Computed values

Compound & Symmetry & System & Functional & Remark & Result & experiment \\
\hline
tetragonal Hg3In3As4Se2 & #115 & - & DFT (PBE) & - & ρ_calc 6.50 g/cm3; decomposition energy ΔEd (compound minus competing phases) 74 meV/atom; E_coh 2.19 eV/atom; total DOS at the Fermi energy 0.27 per eV per atom & - \\
LaIr3B2 & P6/mmm & - & r2SCAN meta-GGA & - & ρ_calc 14.69 g/cm3; decomposition energy ΔEd (compound minus competing phases) 41 meV/atom; E_coh 6.97 eV/atom; total DOS at the Fermi energy 0.33 per eV per atom & - \\
rhombohedral Li3SbO3 & #148 & - & HSE06 hybrid DFT & - & calculated energy gap 3.98 eV & - \\
GaN: GaN with 2 Mg added, and 2 Ga and 1 N removed, in charge state −1, structure d4ff64 & - & - & our DFT code (PBEsol) & - & E − E_start -0.90 eV & - \\
Cu2HfI6 & P-3 & (11-22) surface & rev-vdW-DF2 & - & surface formation energy 0.14 J m⁻² & - \\
monoclinic YCCl & #12 & - & r2SCAN+rVV10 & - & magnetic moment per atom 0.00 μ_B/atom & - \\
AlAs–42% GaAs solid solution with 10^17.7 cm⁻³ Be doping, grown at 590 °C (anion share 0.7) & - & - & HSE (33% exact exchange) defect energies in mass action & - & log10 of the free hole concentration p in cm⁻³ 17.61; dopant chemical potential relative to saturation -0.317 eV & - \\
PbCu2SiS4 & P31 & - & r2SCAN meta-GGA & - & magnetic moment per atom 0.00 μ_B/atom & - \\
B2 ruthenium monosilicide(100) & - & - & DFT (PBE) & - & surface formation energy 1.82 J m⁻² & - \\
Ac2BiI2 & P-3m1 & - & rev-vdW-DF2 & - & average volume per atom 43.3 Å³ per atom & - \\
orthorhombic Y2Re2Al & #64 & - & r2SCAN meta-GGA & - & calculated energy gap 0.00 eV & - \\
1.05 µm of AlGaIn2As3P, doped to 1e15 cm⁻³ & - & - & VASP (PBE) & - & breakdown voltage 33.2 V; base-10 logarithm of the tunnel current density at breakdown 3.87 A/cm²; electron ionization threshold energy 2.44 eV; v_drift of electrons at breakdown 0.524 10⁷ cm/s & - \\
ε-dititanium nitride & - & - & r2SCAN meta-GGA & - & formation energy per atom -1.46 eV/atom & formation enthalpy -397.4 kJ/mol, or -1.373 eV/atom (handbook value quoted as experimental) \\
cubic Li2PdGa & #216 & - & r2SCAN+rVV10 & - & formation energy per atom -0.52 eV/atom & - \\
double perovskite barium indium niobate & - & - & r2SCAN+rVV10 & - & formation energy per atom -2.98 eV/atom & - \\
Lu2HfO5 & Imm2 & - & r2SCAN meta-GGA & - & optical dielectric constant 4.07; lowest zone-center optical phonon frequency 92 1/cm; wavenumber of the highest vibrational mode at the Brillouin zone center with TO–LO splitting 704 1/cm & - \\
monoclinic B4O5Cl2 & #5 & - & r2SCAN+rVV10 & - & calculated energy gap 6.07 eV & - \\
trigonal YGaI & #164 & - & r2SCAN+rVV10 & - & ρ_calc 5.53 g/cm3; decomposition energy ΔEd (compound minus competing phases) -72 meV/atom; E_coh 4.17 eV/atom; total DOS at the Fermi energy 0.21 per eV per atom & - \\
tetragonal Sr3Zn2O4Cl2 & #139 & - & r2SCAN meta-GGA & - & average volume per atom 16.5 Å³ per atom & - \\
ZrGeSb & P4/nmm & - & r2SCAN+rVV10 & - & ρ_calc 7.54 g/cm3; E_coh 4.96 eV/atom; total DOS at the Fermi energy 0.31 per eV per atom & - \\
4H polytype of SiC containing 10^18.6 Al dopant atoms/cm³ after growth at 1600 °C in a 10^−1 bar hydrogen ambient with anion share 1 & - & - & VASP (PBEsol) & hydrogen from H2 or its compound with the anion, whichever gives it the lower chemical potential & log10 of the free hole concentration p in cm⁻³ 17.91; log10 of the compensating charge concentration in cm⁻³ 13.04; dopant chemical potential relative to saturation -0.973 eV & - \\
GaP doped with magnesium to a concentration of 1.2×10¹⁵ cm⁻³ at a strain of +0.52% & - & - & effective-mass theory with HSE06 parameters & - & root-mean-square radius 2.52 nm & - \\
orthorhombic MgPtSi & #62 & - & r2SCAN meta-GGA & - & formation energy per atom -0.77 eV/atom & - \\
CsNaPd4As4 & P4/mmm & - & r2SCAN meta-GGA & - & calculated energy gap 0.00 eV & - \\